Simulation summary

Ba2Au6Ge3 [P-62m], (10-10) surface, 6.8 Å film by DFT (r2SCAN) → surface energy 0.71 J/m²
tetragonal Mo1 Ta1 [P4/nmm, No. 129], neutral point defect O(i), supercell of 32 atoms, under tantalum-rich conditions by DFT (PBEsol) → defect formation energy -1.67 eV
U4Re7Si6 [Im-3m], neutral U vacancy, 34-atom cell, from the pure elements by r2SCAN+D3(BJ) → defect formation energy 4.18 eV
orthorhombic Ge1 Si1 Te2 Ti1 Zr1 [Pmm2, No. 25] by DFT-LDA (remark: doubtful: it includes the strain energy of another functional's geometry) → energy of mixing from ZrTiGe2Te2 and ZrTiSi2Te2 in the P4mm structure 7.939 meV/atom
Ba1 Sn3, thin film exposing the (0001) face, thickness ≈ 8 Å, Ge substituted for the outermost Sn by DFT (PBEsol) → calculated band gap 0.00 eV
tetragonal ordered Ta0.8Nb0.2 [I4/m, No. 87], (001) surface plane, 6.6 Å thick film by HISS (remark: doubtful: it includes the strain energy of another functional's geometry) → surface energy 2.93 J/m²
BaRh2In [P63/mmc], (10-10) surface, 8.0 Å film by DFT (r2SCAN) → mean distance to the nearest neighbour 2.657 Å, distance between the film's outermost nuclei 7.008 Å, shortest distance between two atoms 2.593 Å
Zr2VCo3 [P63/mmc], (10-10) surface, 13.0 Å film by DFT (PBEsol) → work function 3.73 eV
monoclinic Cd1 Hg5 Se2 Te4 [Cm, No. 8], neutral point defect Te(Se) (next to 4 Hg), supercell of 36 atoms by DFT (PBEsol) → mean outward shift of the defect site's first shell of neighbours 0.120 Å, largest shift of a host atom 0.150 Å
orthorhombic Cu1 Hg1 I1 S1 [Pna21, No. 33] by hybrid DFT (HSE06) → volume 27.0 Å³ per atom [measured: volume = 26.18 Å³/atom (diffraction)]
Li2Hf3ZrN6 [Cm] by PET-OMat-S (machine-learned potential) → energy of formation -1.59 eV per atom
Ni2SiO4 [Fd-3m], Be substituting for Ni, 12.5% Be by PBEsol+DMFT → largest lasting moment of a d shell in the paramagnet 1.881 μB, largest instantaneous moment of a d shell 1.913 μB